monoclinic CoPtGeSi [P2_1], (100) surface, 4.8 Å thick layer by DFT-PBEsol -> electron work function 4.9 eV
In2Ga4SeS5 [Cm], sheet, 1 layer by PBE0@PBE (remark: doubtful) -> EA 3.5 eV
CsRbO2 [Imm2] by DFT-PBEsol -> minimum optical phonon frequency ω_min at the Γ point (imaginary modes negative) 80.70 cm⁻¹
CaF2-type CoSi2, (111) surface, 18.4 Å thick layer by DFT (LDA) -> electron work function 5.3 eV [measured: CoSi2 (Fm-3m): work function = 4.55 eV (polycrystal)]
cubic LiRhAl2 [Fm-3m], neutral Al-on-Rh antisite defect (Al_Rh), 32-atom supercell by DFT-PBEsol -> D(E) averaged from about 0.4 eV below to about 0.4 eV above EF 0.310 states/eV per atom
orthorhombic ordered Sn0.5Ge0.5O2 [Immm] by MACE-MPA-0 (machine-learned potential) -> formation energy from the elements -1.8 eV per atom
trigonal Cd2Zn2S3Te [P3m1] by MS2 (remark: doubtful: it includes the strain energy of another functional's geometry) -> formation energy from the elements -0.6 eV per atom
trigonal W2Mo2SSe7 [P3m1], neutral Mo monovacancy (V_Mo) (next to 3 S and 3 Se), 36-atom cell, μi = μi(pure element) by SevenNet-l3i5+D3(BJ) (machine-learned potential) -> ΔEf 4.2 eV
anti-NiAs-type NbN, (10-10) surface, 7.7 Å thick layer by DFT (LDA) -> computed electronic band gap 0.0 eV [measured: bulk NbN (Fm-3m): band gap = 0 eV (a metal, no gap)]
β-Si3N4 [P6_3/m], (0001) surface, 4.4 Å thick layer by PW91 (remark: doubtful: it includes the strain energy of another functional's geometry) -> surface energy per unit area 2.8 J/m2 [measured: Si3N4 (phase not stated): mean surface energy = 1.8 J/m² (clean powder)]
YNi2Si2 [I4/mmm], (100) surface, 3.9 Å film by DFT-PBE -> D(E) averaged from about 0.2 eV below to about 0.2 eV above EF 0.780 states/eV per atom
orthorhombic Hf3Zr3C2N4 [Amm2] by DFT-PBEsol (remark: doubtful: it includes the strain energy of another functional's geometry) -> formation energy from the elements -1.6 eV per atom
tetragonal K4Mg4SbAs3 [I4mm] by DFT-PBEsol (remark: doubtful) -> mh* (harmonic average over directions) 0.591 m_0
β-MoSi2 [P6_222], (0001) surface, 13.1 Å thick layer by PET-OMAD-S (machine-learned potential) -> surface energy per unit area 1.9 J/m2
cubic AuGaAl [F-43m] by DFT-PBE -> D(E) averaged from about 0.2 eV below to about 0.2 eV above EF 0.302 states/eV per atom, average electron speed at the Fermi level 11.15 10⁵ m/s, arithmetic mean of the Voigt and Reuss shear moduli 26.18 GPa, Young's modulus (Voigt–Reuss–Hill average) 71.49 GPa, C11 109.8 GPa, C12 77.59 GPa
iron pyrite (FeS2), (001) surface, 8.0 Å thick layer by DFT-PBE (remark: doubtful) -> EA 4.0 eV